Benchmark for CsCl-type LiPb

Formation energy
- measured: -61.2 kJ/mol, or -0.317 eV/atom (formation enthalpy, β-brass type, 298 K)
- calculated, PBE+D3: -0.302 eV/atom
- calculated, LAK: -0.25 eV/atom
- calculated, r²SCAN: -0.319 eV/atom
- calculated, GGA-PBE: -0.287 eV/atom
- calculated, MACE-MPA-0 (machine-learned potential): -0.273 eV/atom
- calculated, DFT-LDA: -0.333 eV/atom
- calculated, GGA-PBEsol: -0.308 eV/atom
- calculated, PET-OMAD-S (machine-learned potential): -0.297 eV/atom
- calculated, r2SCAN+rVV10: -0.309 eV/atom
- calculated, PET-OMat-S (machine-learned potential): -0.288 eV/atom

Lattice constant a
- measured: 3.529 Å (β, CsCl type, high-temperature form)
- measured: 3.561 Å (B2)
- measured: 3.52 Å (CsCl type)
- calculated, r²SCAN: 3.541 Å
- calculated, GGA-PBEsol: 3.507 Å
- calculated, GGA-PBE: 3.564 Å

Volume
- measured: 21.84 Å³/atom (diffraction)
- calculated, PBE+D3(BJ): 21.17 Å³/atom
- calculated, LAK: 24.09 Å³/atom
- calculated, GGA-PBE: 22.64 Å³/atom
- calculated, PET-OMAD-S (machine-learned potential): 21.6 Å³/atom
- calculated, DFT-LDA: 20.6 Å³/atom
- calculated, MACE-MPA-0 (machine-learned potential): 22.85 Å³/atom
- calculated, r²SCAN: 22.19 Å³/atom
- calculated, MS2: 21.49 Å³/atom
- calculated, r2SCAN+D3(BJ): 21.47 Å³/atom
- calculated, GGA-PBEsol: 21.59 Å³/atom
- calculated, revPBE: 23.62 Å³/atom
- calculated, r2SCAN+rVV10: 21.81 Å³/atom
- calculated, revPBE+D3(BJ): 21.01 Å³/atom
- calculated, PET-MAD-S 1.6 (machine-learned potential): 22.28 Å³/atom